Calculated properties

DFT-PBE gives trigonal CoPd (space group P3m1) (uniaxially strained by +2.4% along [0001]) a lattice constant a of 2.674 Å, a lattice constant c of 13.11 Å, a density of 10.14 g/cm³, a mean distance to the nearest neighbour of 2.589 Å, a shortest distance from Co to its first shell of neighbours of 2.449 Å and a longest distance from Co to its first shell of neighbours of 2.698 Å.

DFT-PBEsol gives orthorhombic Pb2TiSnO6 (space group Pmm2) (-2.4% (001) biaxial strain) a strain normal to the (001) plane of 6.315 %.

EAM (force field) predicts that orthorhombic AgAl3 (space group Cmmm) (uniaxially strained by +1.6% along [010]) has an energy relative to the unstrained cell of 0.706 meV/atom and a uniaxial stress, positive in tension of 0.815 GPa.

DFT-PBE predicts that monoclinic TiNbN2 (space group P2/m) has a formation energy of -1.38 eV per atom.

rigid-ion Morse (force field) predicts that stishovite (SiO2) (space group P4_2/mnm) has a volume of 8.4 Å³ per atom. In the lab, it shows a volume of 7.77 Å³/atom (300 K, diffraction).

SevenNet-l3i5 (machine-learned potential) predicts that trigonal Sn2Zn2S3Se (space group P3m1) has a formation energy of -0.48 eV per atom.

MACE-MPA-0 (machine-learned potential) gives tetragonal CuGeO2 (space group P4/nmm) (remark: doubtful: it includes the strain energy of another functional's geometry) a formation energy of -0.87 eV per atom.

SCAN gives trigonal MoReSSe3 (space group P3m1) (under 2 GPa pressure) a calculated band gap of 0.00 eV.

WC predicts that tetragonal Mn6AuGaC2 (space group P4/mmm) has a net magnetic moment of 1.37 μB per atom.

DFT (LDA) predicts that Heusler Co2MnGa (space group Fm-3m) has a formation energy of -0.20 eV per atom. In the lab, it shows a formation enthalpy of -120 kJ/mol (powder, 298 K, high-temperature direct synthesis calorimetry).

PET-OMat-S (machine-learned potential) predicts that monoclinic Y2Ru3Fe3Si4 (space group P2/m) has a bulk modulus of 155 GPa.

PBE+D3 predicts that rhombohedral Cd2F3Cl (space group R3m) (under 2 GPa pressure) has a calculated band gap of 2.74 eV.

DFT-PBE gives yavapaiite-type BaGeP2O8 a calculated band gap of 4.35 eV.

DFT-PBEsol gives hexagonal ordered CdSe0.5Te0.5 (space group P-6m2) (under 1.5 GPa pressure) a density of states within about 0.2 eV of the Fermi level of 0.129 states/eV per atom.

DFT-PBE gives rhombohedral ordered Mg0.5Zn0.5O (space group R-3m) ((0001) plane strained biaxially by -2.4%, remaining dimensions unchanged) a calculated smallest direct gap of 2.998 eV. As measured, Mg0.5Zn0.5O (alloy, P63mc) has a band gap of 4.5 eV (film).

PBE+D3 predicts that fluorite MgF2 (space group Fm-3m) has a volume of 10.2 Å³ per atom. In experiments on MgF2 (P42/mnm), the volume is 10.73 Å³/atom (diffraction).

PET-OMAD-S (machine-learned potential) gives γ-WO3 (uniaxially strained by +2% along [100]) a volume of 13.8 Å³ per atom. Measurements on unstrained WO3 (P21/c) find a volume of 13.24 Å³/atom (diffraction).

GLLB-SC predicts that trigonal Sc2Ge2Te5 (space group P-3m1) (+1% (11-20) biaxial strain) has a calculated smallest direct gap of 1.294 eV.

PBE+D3(BJ) gives monoclinic SnWS4 (space group Cm) a volume of 20.0 Å³ per atom.

DFT-PBEsol predicts that orthorhombic ordered InTe0.5S0.5 (space group Fmmm) (+1% (001) biaxial strain) has a volume of 28.4 Å³ per atom.

PBE0 gives 1T-HfS2 (space group P-3m1) a calculated band gap of 2.49 eV. In experiments on HfS2 (P-3m1), the band gap is 1.96 eV (n-type).

SevenNet-0 (machine-learned potential) predicts that monoclinic ordered Cd0.875Hg0.125Te (space group Cm) (remark: without LO-TO splitting) has a highest zone-center phonon frequency of 138 cm⁻¹.

rev-vdW-DF2 gives rhombohedral CrGeTe3 (space group R-3) a density of 6.053 g/cm³, a mean distance to the nearest neighbour of 2.610 Å, a lattice constant a of 6.889 Å, a lattice constant c of 20.32 Å and a mean distance from the Ge site to its 4 nearest neighbours of 2.572 Å. In the lab, it shows a density of 6.091 g/cm³ (trigonal, 293 K, calculated from X-ray cell) and a = 6.809, c = 20.444 Å (270 K, diffraction).

DFT-PBEsol gives monoclinic PdNi3Ge2Si2 (space group Pm) (-1% (001) biaxial strain) a longest distance from Si to its first shell of neighbours of 2.704 Å and a strain normal to the (001) plane of 1.011 %.

DFT-PBE predicts that LiGaAsCl (space group I212121) (+1% biaxial strain in the (010) plane) has an energy relative to the unstrained cell of 0.386 meV/atom and a mean in-plane stress, positive in tension of 0.375 GPa.

DFT-PBE predicts that tetragonal Cu2InGaSe4 (space group I-4) (-1% (001) biaxial strain) has a strain normal to the (001) plane of 1.266 %.

DFT-PBEsol predicts that orthorhombic MnFeP2 (space group Pmn2_1) (sheared by +6.75% between the [001] and [100] axes) has a mean distance to the nearest neighbour of 2.220 Å, a shortest distance from Mn to its first shell of neighbours of 2.222 Å and a longest distance from Mn to its first shell of neighbours of 2.330 Å.

GFN1-xTB (tight binding) predicts that Ge3Si5 (space group P3m1) has a volume of 22.9 Å³ per atom.

DFT-PBEsol gives hexagonal ZrN (space group P6_3/mmc) (initial structure: P63mc) a density of states within about 0.4 eV of the Fermi level of 0.350 states/eV per atom and an energy relative to the NiAs type structure of 0.450 meV/atom.

DFT-PBE gives purple gold (AuAl2) a volume of 18.5 Å³ per atom. As measured, it has a volume of 18.00 Å³/atom (diffraction).

DFT (LDA) predicts that tetragonal TiF (space group P4_2/mmc) (under 10 GPa pressure) has a density of states within about 0.2 eV of the Fermi level of 0.996 states/eV per atom and a mean Fermi velocity of 2.657 10⁵ m/s.

DFT-PBEsol gives rhombohedral ordered Sn0.125Ge0.875 (space group R3) (+3.6% (0001) biaxial strain) a density of states within about 0.2 eV of the Fermi level of 0.346 states/eV per atom.